Calculated properties

We ran r2SCAN on gallium on the platinum site in Cu3Au-type Pt₃In (1 in 24) and found that its cell length a is 4.015 angstrom, its avg. dopant–NN distance (12 neighbors) is 2.813 angstrom and its ΔV_atom/V_atom is 0.034 %.
When Fe substituting for Ga in hexagonal YGaO3 (P63cm) (1 in 6) is calculated with PBEsol, the cell length a is 6.042 angstrom, the c is 11.60 angstrom, the avg. dopant–NN distance (5 neighbors) is 1.989 angstrom and the ΔV_atom/V_atom is 0.183 %.
We ran r2SCAN on yttrium on the strontium site in Sr₃Pt (P312) (1 in 18) and found that its cell length a is 7.403 angstrom, its c is 7.057 angstrom, its avg. dopant–NN distance (2 neighbors) is 2.743 angstrom and its ΔV_atom/V_atom is -1.723 %.
When lead on the indium site in Mn₂InTaO₆ (R3) (1 in 4) is calculated with r2SCAN, the cell length a is 5.379 angstrom, the c is 14.34 angstrom, the avg. dopant–NN distance (6 neighbors) is 2.460 angstrom and the ΔV_atom/V_atom is 1.434 %.
When chlorine on the sulfur site (site 1 of 3) in Cu₂CdSiS₄ (Pmn2₁) (1 in 16) is calculated with r2SCAN, the cell length a is 7.815 angstrom, the unit-cell edge length b is 6.460 angstrom, the c is 6.244 angstrom, the avg. dopant–NN distance (4 neighbors) is 2.876 angstrom and the ΔV_atom/V_atom is 3.088 %.
In the lab, CsCN4O2 (P-1) shows a = 5.393, b = 7.356, c = 7.428 Å (single crystal, 153 K, single-crystal X-ray diffraction, on the paper's own axes). We ran r2SCAN on CsCN4O2 (P-1) and found that its cell length a is 5.433 angstrom, its unit-cell edge length b is 7.375 angstrom, its c is 7.426 angstrom, its crystallographic density Dx is 3.181 g/cm^3, its mean NN distance is 1.520 angstrom and its minimum interatomic distance is 1.259 angstrom.
We ran r2SCAN on vanadium on the tungsten site in W₃Ru (Pm3̄n) (1 in 24) and found that its cell length a is 4.971 angstrom, its avg. dopant–NN distance (14 neighbors) is 2.869 angstrom and its ΔV_atom/V_atom is -0.540 %.
When Ru₃Co₃Ge₂Si₄ (Amm2) is calculated with r2SCAN, the cell length a is 5.804 angstrom, the unit-cell edge length b is 4.094 angstrom and the c is 12.20 angstrom.
When As substituting for Se (site 2 of 3) in Cu2TeSe3 (Cc) (1 in 18) is calculated with r2SCAN, the cell length a is 6.785 angstrom, the unit-cell edge length b is 11.49 angstrom, the c is 7.606 angstrom, the avg. dopant–NN distance (4 neighbors) is 2.435 angstrom and the ΔV_atom/V_atom is -0.265 %.
We ran r²SCAN+D3(BJ) on As substituting for Se (site 2 of 2) in TaW4S8Se2 (P1) (1 in 4) and found that its cell length a is 3.236 angstrom, its unit-cell edge length b is 6.407 angstrom, its c is 14.13 angstrom, its avg. dopant–NN distance (3 neighbors) is 2.513 angstrom and its ΔV_atom/V_atom is -0.855 %.
We ran r2SCAN on In₄GaN₅ (I4̄) and found that its cell length a is 7.732 angstrom and its c is 4.902 angstrom.
We ran r2SCAN on arsenic on the germanium site (5-fold site) in ThIr₂Ge₂ (Cmme) (1 in 12) and found that its cell length a is 6.006 angstrom, its unit-cell edge length b is 6.012 angstrom, its c is 10.15 angstrom, its avg. dopant–NN distance (5 neighbors) is 2.495 angstrom and its ΔV_atom/V_atom is -0.135 %.
We ran r2SCAN on LaY₅Bi₆ (C2/m) and found that its cell length a is 7.815 angstrom, its unit-cell edge length b is 13.54 angstrom and its c is 7.815 angstrom.
We ran r2SCAN on YSc₂In₃N₆ (Pmmm) and found that its cell length a is 3.273 angstrom, its unit-cell edge length b is 4.689 angstrom and its c is 9.842 angstrom.
We ran r2SCAN on LaIrCoO₆ (P312) and found that its cell length a is 5.048 angstrom and its c is 5.192 angstrom.
We ran r2SCAN on gallium on the gold site in AuAg₃ (Pnma) (1 in 8) and found that its cell length a is 5.013 angstrom, its unit-cell edge length b is 9.505 angstrom, its c is 5.805 angstrom, its avg. dopant–NN distance (12 neighbors) is 2.882 angstrom and its ΔV_atom/V_atom is -0.331 %.